Calculations on K₅H₄F(100) (space group Immm) (3.9 Å film) with HISS yield an EA of 0.70 eV. Calculations on W₄C₃Si (space group P6₃/mmc) with r²SCAN yield a near-Fermi-level density of states (DOS, window half-width ≈ 0.4 eV) of 0.551 states/eV per atom. With HSE, we obtain for InGaBP₃(010) (space group Cm) (3.7 Å film) a surface energy per unit area of 0.54 J/m². With r²SCAN+rVV10, we obtain for a niobium dopant on a mercury site in cinnabar (HgS) (1 in 12) (remark: doubtful) an energy of substitution of 0.18 eV. With LDA, we obtain for Cd₂Zn₈Se₇STe₂ (space group C2) (remark: doubtful: it includes the strain energy of another functional's geometry) a mixing energy relative to CdZn₄Se₄Te and CdZn₄S₄Te in the Imm2 structure of 1.692 meV per atom. With HSE, we obtain for a lead dopant on a gallium site in RuGa₂ (space group Fddd) (1 in 32) a calculated widest DOS gap near the Fermi level EF of 0.493 eV and a calculated HOMO-LUMO energy gap ΔEHL of 0.000 eV. When undoped RuGa2 (Fddd) is measured, the optical gap is 0.85 eV (300 K, direct). With r²SCAN+D3(BJ), we obtain for neutral hydrogen in an interstitial position in SrRuIrO₆ (space group P312) (27-atom cell, from the pure elements) (remark: doubtful) an E_form of -0.84 eV. Calculations on a palladium dopant on a calcium site in orthorhombic CaGeO₃ perovskite (1 in 8) with r²SCAN yield an energy of substitution of 7.90 eV. With HSE, we obtain for Cl substituting for O (4-fold site) in MgCuVO4 (space group Cmcm) (1 in 16) a calculated widest DOS gap near the Fermi level EF of 2.565 eV, a calculated HOMO-LUMO energy gap ΔEHL of 2.565 eV, a net spin magnetization integrated over the cell of 1 μ_B and a largest local spin magnetic moment μ_spin of 0.758 μ_B. Calculations on Pt₃Ag₅(110) (space group P4/mmm) (9.9 Å film) with PET-OMAD-S (machine-learned potential) yield a surface energy per unit area of 1.44 J/m². With r²SCAN, we obtain for CaPt₂AlGe(100) (space group P4/nmm) (4.1 Å film) an average nearest-neighbour interatomic distance of 2.520 angstrom, a slab thickness between the outermost nuclei of 2.770 angstrom and a shortest interatomic contact of 2.423 angstrom. Calculations on YFeAl₄(001) (space group Pmma) (13.3 Å film) with GGA-PBEsol yield a work function Φ of 3.69 eV. Calculations on a sheet of SiP with LDA yield an EA of 4.76 eV. Calculations on Sc₂Pt₁₀SbAs (space group I4/mmm) with LDA (VWN) (remark: doubtful: the average over energy may be far from the value at the Fermi level itself, and can even change the other way) yield a near-Fermi-level density of states (DOS, window half-width ≈ 0.4 eV) of 0.240 states/eV per atom. With BEEF-vdW, we obtain for a (100) film of Mo2RuNi (about 8 Å thick ({110} on the underlying tetragonal axes), with Cu for the outermost Ni) a work function Φ of 4.53 eV. With r²SCAN, we obtain for a (10-10) film of La3RuIn (about 13 Å thick (on the ordered crystal's own axes), with Sc for the outermost La) a near-Fermi-level density of states (DOS, window half-width ≈ 0.2 eV) of 0.712 states/eV per atom. Calculations on Zn₅S₄Te (space group I4̄) with r²SCAN yield a harmonic mean of the directional hole effective masses of 0.382 m_0. With r²SCAN, we obtain for Sr₂AgAl(010) (space group P2₁/m) (9.3 Å film) a near-Fermi-level density of states (DOS, window half-width ≈ 0.2 eV) of 0.741 states/eV per atom. Calculations on the (100) surface of Ir4Rh5 (space group I4/mmm) (8.1 Å film) with r²SCAN yield a near-Fermi-level density of states (DOS, window half-width ≈ 0.2 eV) of 1.319 states/eV per atom. With HISS, we obtain for a zirconium dopant on a titanium site in TiNb₂C₂ (space group C2/c) (1 in 6) a near-Fermi-level density of states (DOS, window half-width ≈ 0.4 eV) of 0.352 states/eV per atom. With r²SCAN, we obtain for W₂S₃ (space group P2₁/m) a near-Fermi-level density of states (DOS, window half-width ≈ 0.4 eV) of 0.332 states/eV per atom. With r²SCAN+D3(BJ), we obtain for neutral antisite tin on the selenium sublattice (site 1 of 4) in SnPtSe₄ (space group P3̄m1) (48-atom cell, from the pure elements) an E_form of 0.51 eV. Calculations on RuRh₂Co₂Al₅(010) (space group Cm) (8.2 Å film) with HSE (remark: doubtful: it includes the strain energy of another functional's geometry) yield a surface energy per unit area of 2.50 J/m². Calculations on In₅P₂As₃(100) (space group C2) (4.7 Å film) with HSE yield a calculated min. direct gap of 0.827 eV. In the lab, In5P2As3 (alloy, F-43m) shows a band gap of 0.79 eV (film, 77 K, photoluminescence). With r²SCAN+SOC, we obtain for Lu substituting for Sc (9-fold site) in Sc6Ru5Sn (space group C2/m) (1 in 12) a near-Fermi-level density of states (DOS, window half-width ≈ 0.4 eV) of 0.407 states/eV per atom. With GGA-PBEsol, we obtain for LaAg₂Zn(112̄0) (space group R3̄m) (6.9 Å film) a surface energy per unit area of 1.03 J/m². With HISS+SOC, we obtain for La₂AuGe(110) (space group Fm3̄m) (7.9 Å film) a calculated band gap of 0.00 eV. With LDA, we obtain for a 2D slab of ZnPSeS₂ (space group C2/m) (1 layer) (remark: doubtful: it includes the strain energy of another functional's geometry) a ΔHf of -0.39 eV/atom. Calculations on Au₄CuGa₂ (space group Pbam) with vdW-DF3-opt2 yield a near-Fermi-level density of states (DOS, window half-width ≈ 0.4 eV) of 0.302 states/eV per atom. With vdW-DF-cx, we obtain for a bismuth dopant on a selenium site (site 3 of 7) in TiMo₃Se₇Te (space group P1) (1 in 14) (remark: doubtful: it includes the strain energy of another functional's geometry) an energy of substitution of 2.02 eV. With PET-MAD-S 1.6 (machine-learned potential), we obtain for a neutral antimony monovacancy (next to 2 Al and 2 Ga) in Ga₄Al₃Sb₇ (space group R3) (28-atom cell, from the pure elements) an E_form of 3.55 eV. With N12, we obtain for Ti₂NiP(001) (space group P2₁/m) (12.9 Å film) a near-Fermi-level density of states (DOS, window half-width ≈ 0.2 eV) of 1.156 states/eV per atom.